| Crystal | Space group | System | Method | Remark | Theoretical maximum bandgap in the neighbourhood of the Fermi energy [eV] | Theoretical E$_{gap}$ (HOMO-LUMO) [eV] | experiment |
|---|---|---|---|---|---|---|---|
| ordered YTa$_{0.5}$Nb$_{0.5}$O$_4$ | C2 | neutral Nb antisite on the Y site (site 1 of 2), supercell size: 24 atoms | PBEsol | - | 2.832 | 0.000 | - |
| ordered Ga$_{0.25}$Al$_{0.75}$N | P3m1 | neutral vacant Al site (site 3 of 3), supercell size: 32 atoms | r²SCAN | doubtful: the moment doesn't fit the electron count, so bands are partly filled on this k-mesh | 1.999 | 0.000 | Ga0.25Al0.75N (alloy, wurtzite, P63mc): band gap 5.25 eV (film, 300 K, deep-UV photoluminescence) |
| ordered Ge$_{0.25}$Si$_{0.75}$ | P3m1 | As dopant on a Si site (site 5 of 9), on 1 of 27 sublattice sites | PBE | - | 0.338 | 0.000 | - |
| CdHgSe2 | P3m1 | Zn substituting for Cd (site 2 of 2), 1 in 8 | HSE06 | - | 0.604 | 0.604 | - |
| ordered In$_{0.25}$Ga$_{0.75}$Te | P3m1 | Cl dopant on a Te site (site 4 of 4), doped with 6.25% chlorine and biaxially strained by +2% in the (0001) plane | r2SCAN+D3(BJ) | - | 0.227 | 0.000 | - |
| cubic Mg$_2$Ge | - | neutral vacant Mg site, supercell size: 24 atoms | PBE | - | 0.243 | 0.000 | undoped Mg2Ge (antifluorite, Fm-3m): band gap 0.54 eV (298 K) |
| ordered Mg$_{0.5}$Zn$_{0.5}$Se | P3m1 | neutral native Zn interstitial, supercell size: 36 atoms | PBEsol | - | 0.804 | 0.668 | - |
| Cd2TeS | P-4m2 | P substituting for S, 1 in 8 | revPBE | - | 0.564 | 0.000 | - |